Simulation summary

* SeO2 [Pmc21], -0.75% (100) biaxial strain: HSE06+D3 cell volume per atom 14.6 Å3/atom [measured: unstrained SeO2 (P42/mbc): volume 14.58 Å³/atom (139 K, diffraction)]
* Fe2Pt2PdNi2 [C2/m], ε_[001] = +1%, uniaxial: BEEF-vdW magnetic moment per atom 1.16 μB per atom
* Ta3VIr2 [Fmm2]: PET-OMat-S (machine-learned potential) cell volume per atom 17.0 Å3/atom
* TiVO4 [Pmc21]: MACE-MPA-0 (machine-learned potential) softest optical mode frequency at q = 0 (negative if unstable) -83.67 1/cm
* CoRh3Sb4S4 [R3], keeping the CoRh3As4S4 lattice: GGA-PBEsol electron effective mass 1.29 mₑ
* TiMnCo2 [P4/mmm]: r²SCAN (remark: doubtful) DOS near EF (about ±0.2 eV) 0.239 states/eV per atom, average band velocity magnitude at EF 4.506 10⁵ m/s, spin polarization around the Fermi energy 65.14 %, maximum local spin moment 3.322 μB
* HFeOSe [Pm]: r²SCAN a 5.914 angstrom, lattice parameter c 6.067 angstrom, ρ 4.540 g cm⁻³, average nearest-neighbor distance 1.620 angstrom, β (conventional cell) 96.17 °, shortest Fe nearest-neighbour distance 1.816 angstrom
* LiHfNO [Pmmn]: r²SCAN cell volume per atom 10.6 Å3/atom
* Ti2NiAl3 [R-3m]: r²SCAN DOS near EF (about ±0.2 eV) 0.922 states/eV per atom, isotropic shear modulus μ (Hill approximation) 104.4 GPa, Young's modulus (Voigt–Reuss–Hill average) 250.6 GPa, C11 276.4 GPa, C12 56.83 GPa, C13 75.33 GPa
* CdInBr3 [Pnma]: r²SCAN cell volume per atom 30.9 Å3/atom
* LuMoO4 [C2/c]: vdW-DF DOS near EF (about ±0.4 eV) 0.272 states/eV per atom, spin polarization around the Fermi energy 81.52 %, maximum local spin moment 0.763 μB
* K2TaCl6 [Fm-3m]: GGA-PBEsol cell volume per atom 25.7 Å3/atom [measured: volume 27.72 Å³/atom (293 K, diffraction)]
* LaSb2 [Cmmm]: SevenNet-l3i5 (machine-learned potential) formation energy -0.87 eV per atom [measured: LaSb2 (Cmce): formation enthalpy -276 kJ/mol (300 K, direct-reaction isoperibol calorimetry)]
* Ag2MgCl2I2 [I4/mmm], pressurized to 1.5 GPa: MACE-MPA-0 (machine-learned potential) cell volume per atom 27.3 Å3/atom
* Ca3MgZn2N2As2 [Pm]: PET-OMat-S (machine-learned potential) cell volume per atom 18.8 Å3/atom
* Cd2LaInSi [I4mm]: r²SCAN ρ 7.036 g cm⁻³, average nearest-neighbor distance 2.809 angstrom, a 4.492 angstrom, average distance from the Cd site to its 8 nearest neighbors 2.991 angstrom
* WGe2 [P6222]: DFT-LDA DOS near EF (about ±0.2 eV) 0.334 states/eV per atom
* Ni2PdIn4 [R-3m]: GGA-PBEsol C33 115.3 GPa, C44 50.54 GPa, Poisson's ratio (Hill) 0.402, vL (polycrystal) 3.819 km s⁻¹, transverse elastic wave velocity in the polycrystal 1.546 km s⁻¹, Debye temperature ΘD from the average sound velocity 195.8 K
* NaMnO2 [P-1], keeping the AgMnO2 lattice: HSE magnetic moment per atom 0.00 μB per atom
* Ir8Ni [I4/mmm], +2% (110) biaxial strain: r²SCAN DOS near EF (about ±0.2 eV) 1.119 states/eV per atom, strain-induced change in total energy 19.25 meV per atom, average in-plane stress (tensile positive) 10.66 GPa
* NaNCO [R3m], ε_biax = +2.4% in the (0001) plane, all other strains zero: GGA-PBEsol electron effective mass 0.66 mₑ
* Ti2Ag5 [I4/mmm], ε_[100] = +1.5%, uniaxial: GGA-PBEsol cell volume per atom 16.6 Å3/atom
* Pt2Co2GeSi3 [Pm], shear strain of +3.6% between the [001] and [010] directions: r²SCAN calculated band gap 0.00 eV
* GdYP2 [R-3m], ε_biax = +2.4% in the (0001) plane, all other strains zero: r²SCAN magnetic moment per atom 1.75 μB per atom
* L12 Pt3Ge [Pm-3m]: GGA-PBEsol bulk modulus K 240 GPa
* Hf2RhCu3 [P4mm]: PET-MAD-S 1.6 (machine-learned potential) bulk modulus K 139 GPa
* V3Co [Pm-3n], -1% uniaxial strain along [001]: MEAM (force field) strain-induced change in total energy 0.645 meV per atom, uniaxial stress (tension positive) -1.605 GPa
* C22H8NiO6S12 [P21/c]: r2SCAN+D3(BJ) a 8.609 angstrom, lattice parameter b 21.45 angstrom, lattice parameter c 7.484 angstrom, ρ 1.960 g cm⁻³, average nearest-neighbor distance 1.343 angstrom, β (conventional cell) 95.77 ° [measured: a = 8.634, b = 21.586, c = 7.596 Å (X-ray diffraction, on the paper's own axes)]
* Au3TaTe4 [P-42m]: HSE (remark: doubtful: it includes the strain energy of another functional's geometry) formation energy -0.12 eV per atom
* Zr2PbP [P63/mmc]: PET-OMat-S (machine-learned potential) cell volume per atom 21.9 Å3/atom
* GaAl3BAs5 [R3m]: r²SCAN a 3.900 angstrom, lattice parameter c 48.09 angstrom, ρ 4.216 g cm⁻³, average nearest-neighbor distance 2.341 angstrom
* VSe [P63/mmc], -1% (0001) biaxial strain: HSE (remark: not the ground state) magnetic moment per atom 1.50 μB per atom